Calculated properties

## CdAl$_{4}$As$_{4}$S (R3m)
HSE06 results
theoretical band gap: 2.26 eV

## Rb2Te2 (P-62m)
r2SCAN+D3 results
theoretical band gap: 0.73 eV

## LiNbO3-type MgTiO$_{3}$
HSE06 results
theoretical band gap: 5.11 eV
observed: MgTiO3 (geikielite, R-3): band gap = 3.7 eV

## NdNiBr (P$\bar{3}$m1)
r2SCAN+rVV10 results
remark: 4f levels left out
theoretical band gap: 0.17 eV

## CdGeN2 (Pna21)
DD-r2SCANH with spin-orbit coupling results
theoretical band gap: 2.56 eV

## BaZrTe$_{3}$ (Pnma)
r2SCAN results
theoretical band gap: 0.14 eV

## Nd$_{3}$AlO$_{6}$ (Cmc2$_{1}$)
HSE06+D3 results
remark: 4f levels left out
theoretical band gap: 5.83 eV

## SrGeO$_{3}$ (Pm$\bar{3}$m)
PBE0 results
theoretical band gap: 2.80 eV
observed: band gap = 2.7 eV (cubic perovskite)

## Sr$_{2}$Nb$_{2}$O$_{7}$ (Cmc2$_{1}$)
HSE06 results
theoretical band gap: 4.20 eV
observed: band gap = 3.9 eV (layered perovskite)

## CuCrF6 (R-3)
HSE06 results
theoretical band gap: 1.46 eV

## NbO (Pm-3m)
r2SCAN results
theoretical band gap: 0.00 eV
observed: band gap = 0 eV (a metal, no gap)

## Mg2PbN (P63/mmc)
HSE06 results
theoretical band gap: 0.00 eV

## Zn$_{2}$SiO$_{4}$ phase III
evGW0 results
theoretical band gap: 6.20 eV
observed: Zn2SiO4 (willemite, R-3): band gap = 5.4 eV

## Y3Cu2In3 (P-62m)
r2SCAN results
theoretical band gap: 0.00 eV

## Y$_{2}$Mo$_{2}$C$_{3}$ (C2/m)
r2SCAN results
theoretical band gap: 0.00 eV

## BaSrHfSnO$_{6}$ (F$\bar{4}$3m)
HSE06 results
theoretical band gap: 5.92 eV